SOGGA predicts that In₃Co₂ in P-3m1 has a magnetic moment per atom of 0.2 μB per atom. optB88-vdW predicts that neutral aluminum on the phosphorus site (next to 4 In) in AlIn₃N₂P₂ in P3m1 (32-atom cell) has a density of states within about 0.4 eV of the Fermi energy of 0.067 states/eV per atom. rVV10 gives a 2D sheet of LiCN₄H₂O in P-1 (1 layer) (remark: doubtful) a conduction-band effective mass of 5.33 mₑ. PET-OMat-S (machine-learned potential) gives Zn₄CuAu₂ in R-3m a ΔE_f of -0.2 eV per atom. HSE06 gives the (110) surface of Fe5Pt4Pd in P4/mmm (7.6 Å film) a theoretical band gap of 0.0 eV. PET-OMat-S+D3(BJ) (machine-learned potential) gives orthorhombic europous iodide in Pbca a V/N of 39 Å³/atom. Experimentally, EuI2 (Pnma) has a volume of 41.82 Å³/atom (293 K, diffraction). LDA gives NbMoS2Se2 in P-6m2 a density of states within about 0.4 eV of the Fermi energy of 0.473 states/eV per atom. PBEsol gives a (101)-oriented NiHf₂ surface in I4/mcm (10.0 Å film) a density of states within about 0.2 eV of the Fermi energy of 1.051 states/eV per atom. PET-OMat-S+D3(BJ) (machine-learned potential) predicts that Bi₂Sn₂RbCs in Cm has a speed of sound (shear waves, polycrystal) of 1.259 km s⁻¹ and a Debye temperature Θ_D from the average sound velocity of 120.8 K. r²SCAN gives a neutral arsenic vacancy (site 1 of 2) in ScYAs₂O₈ in I-4m2 (36-atom cell) an average outward displacement of the defect's nearest neighbors of 0.065 angstrom and a maximum host-atom displacement of 0.235 angstrom. HSE06 predicts that a neutral zinc vacancy (site 1 of 4) in Zn₂HgSeTe₂ in Pm (24-atom cell) has a theoretical max. energy gap near E_F of 1.176 eV and a theoretical electronic gap between occupied and empty levels of 0.000 eV. EAM (force field) gives CoNi2Cu in R-3m a C44 of 64.14 GPa, a Hill-averaged Poisson ratio of 0.299, a longitudinal sound velocity v_l (polycrystalline) of 5.401 km s⁻¹, a speed of sound (shear waves, polycrystal) of 2.892 km s⁻¹ and a Debye temperature Θ_D from the average sound velocity of 430.1 K. r²SCAN predicts that carbon-site boron (site 4 of 5) in CrMo₂W₂C₅ in Amm2 (1 in 25) has a unit-cell edge length a of 2.798 angstrom, a lattice parameter b of 2.882 angstrom, a cell parameter along the c axis of 24.86 angstrom, an average distance from the impurity site to the 6 nearest atoms of 2.204 angstrom and a ΔV/V (per-atom volumes) of 0.371 %. r²SCAN+D3(BJ) gives arsenic-site germanium (site 3 of 5) in Ga₆In₂As₅Sb₃ in P3m1 (1 in 15) (remark: doubtful: it includes the strain energy of another functional's geometry) a ΔE_sub of 0.9 eV. SevenNet-0 (machine-learned potential) gives a neutral manganese vacancy in Ga₃Co₂Mn in P4/mmm (24-atom cell, from the pure elements) (remark: doubtful: it relaxed to a cell whose proportions differ from the given one's by over 8%) a formation energy of 0.2 eV. PBEsol gives full-Heusler SnCo₂Ti a unit-cell edge length a of 6.007 angstrom, a crystal density of 8.715 g cm⁻³, a nearest-neighbor distance averaged over all atoms of 2.601 angstrom and a closest atom–atom distance of 2.601 angstrom. Experiment gives SnCo2Ti (Fm-3m) a = 6.073 Å (298 K) and a density of 8.49 g/cm³ (AlCu2Mn type, X-ray density). PBEsol gives a neutral copper vacancy in Cu₂YCaGe₂ in P-3m1 (24-atom cell) a density of states within about 0.4 eV of the Fermi energy of 0.501 states/eV per atom. PBEsol+DMFT predicts that neutral tungsten on the molybdenum site (site 3 of 3) in Mo₅W₇ in Cmmm (24-atom cell) has a largest screened d-shell local moment in the paramagnetic phase of 0.076 μB and a max. d-shell μ_inst of 1.730 μB. vdW-DF2 gives a film with its surfaces parallel to the (11-20) planes of iridium monoboride (about 14 Å thick) a density of states within about 0.2 eV of the Fermi energy of 0.441 states/eV per atom. MACE-MPA-0 (machine-learned potential) gives the (11-20) surface of HfNbCSn in P-3m1 (6.5 Å film) an E_surf of 1.9 J/m^2. r²SCAN+D3(BJ)-ATM predicts that silver-site arsenic in AISe in R-3m (1 in 13) has a ΔE_sub of 0.6 eV. HSE06 gives Br substituting for At (22-fold site) in BaH2At in Cm (1 in 8) (remark: doubtful: it includes the strain energy of another functional's geometry) a ΔE_sub of -0.4 eV. r²SCAN predicts that a (10-10)-oriented Al₂Fe₃Si surface in P6₃/mmc (12.4 Å film) has a WF of 4.6 eV. r²SCAN+rVV10 gives Au₃Pd₅ in Cmmm a density of states within about 0.4 eV of the Fermi energy of 1.083 states/eV per atom. HSE06 gives carbon-site boron in AlTaTiC in P-6m2 (1 in 8) a density of states within about 0.4 eV of the Fermi energy of 0.236 states/eV per atom. HSE06 gives a (101)-oriented MnCaSb₂ surface in P4/nmm (4.0 Å film) (remark: not the ground state) a density of states within about 0.2 eV of the Fermi energy of 0.334 states/eV per atom and a maximum local spin moment of 4.379 μB. PET-OMat-S (machine-learned potential) gives the (10-10) surface of Sc2AsTe in R-3m (11.3 Å film) an E_surf of 1.2 J/m^2. r²SCAN predicts that the (110) surface of RhCu4Zn5 in P4/mmm (8.3 Å film) has a WF of 4.7 eV. r²SCAN+D3(BJ) predicts that a 2D sheet of ordered GaSe₀.₅S₀.₅ in R3m (2 layers) has a nearest-neighbor distance averaged over all atoms of 2.393 angstrom, a distance between the outermost atomic planes of 12.61 angstrom and a mean interlayer spacing ⟨d⟩ of 7.946 angstrom. PBEsol gives the (10-10) surface of Hf3PdNi2Al3 in P-62m (6.0 Å film) an E_surf of 2.4 J/m^2. HISS+SOC gives a (11-20)-oriented InAsF₆ surface in R-3 (11.4 Å film) a theoretical band gap of 5.3 eV. HSE06 gives titanium-site zirconium in n = 2 Ruddlesden–Popper Ti₂Sr₃O₇ (1 in 8) (remark: doubtful: it includes the strain energy of another functional's geometry) a ΔE_sub of -0.1 eV.